DFT results

formula & symmetry & system & functional & remark & computed band gap [eV] & experiment \\
\hline
YRhPt & Imma & - & PBEsol & - & 0.00 & - \\
SnBr2 & C2/m & +1.5% uniaxial strain along [100], other dimensions held & HSE06 & - & 2.54 & unstrained SnBr2 (Pnma): band gap 3.4 eV \\
GeSiC & P3m1 & -3% uniaxial strain along [0001] & LDA & - & 0.00 & - \\
Cs$_2$GeP$_2$ & Ibam & -1.2% biaxial strain parallel to (100) & HSEsol+SOC & - & 1.86 & - \\
Cu$_6$IrSc & Fm-3m & - & vdW-DF-C09 & - & 0.00 & - \\
HfPtAgCu & I-4m2 & - & MVS & - & 0.00 & - \\
Zr2SSe2Te & Pm & +2.4% uniaxial strain along [001], other dimensions held & HSE06+D3(BJ) & - & 0.17 & - \\
CuCd$_2$ & P4/mmm & - & optB86b-vdW & - & 0.00 & - \\
La3CSn & Pm-3m & - & HSE06 & - & 0.00 & - \\
Au4TeSe & P4mm & - & LDA & - & 0.00 & - \\
ordered In$_{0.375}$Ga$_{0.375}$Al$_{0.25}$As & R3m & in the unit cell of In$_3$Ga$_3$Al$_2$Sb$_8$ & HISS+SOC & - & 0.00 & - \\
tetragonal Li$_{2}$MnSnSe$_{4}$ & I$\bar{4}$, tetragonal & - & r2SCAN & - & 1.86 & Li2MnSnSe4 (orthorhombic): band gap 2.03 eV \\
indium oxychloride (InOCl) & Pmmn & - & M06-2X & - & 7.17 & - \\
ordered Zn$_{0.5}$Cd$_{0.5}$S$_{0.5}$Se$_{0.5}$ & Cm & +0.5% biaxial strain parallel to (001) & HSE06 & - & 2.14 & Zn0.5Cd0.5S0.5Se0.5 (wurtzite, P63mc): band gap 2.43 eV (film, 300 K, optical transmission) \\
K2Li2SeTe & P4mm & +1.2% uniaxial strain along [110] & HSE06 & - & 3.23 & - \\
InBiNa$_2$Te$_4$ & P2/m & - & PBEsol & doubtful: the gap is so narrow that the bands may be crossed or inverted & 0.07 & - \\
LN-type zinc metatitanate & - & under uniaxial strain of -1.6% in the [1-100] direction & PBEsol & - & 2.85 & unstrained ZnTiO3 (R-3): band gap 3.06 eV \\
copper scandium oxide (CuScO$_2$) & Pna2$_1$ & in the unit cell of CuGaO$_2$ & B1WC & - & 2.51 & unstrained CuScO2 (phase not stated): optical gap 3.3 eV \\
GaHg$_2$CuSe$_4$ & I-4 & - & HSE06 & - & 0.50 & - \\
bismuth oxysulfide (Bi$_2$O$_2$S) & Pnnm & under uniaxial strain of +1% in the [001] direction & RS-DDH & - & 1.51 & - \\
Pb2ZnS3 & Cmcm & - & PBEsol & - & 0.43 & - \\
awaruite (FeNi$_3$) & - & - & HSE12s & - & 0.00 & - \\
Sn3GeO8 & Immm & - & HSE06 & - & 2.90 & - \\
TiZn$_6$O$_8$ & Fm-3m & under uniaxial strain of +1.5% in the [111] direction & HISS & - & 4.29 & - \\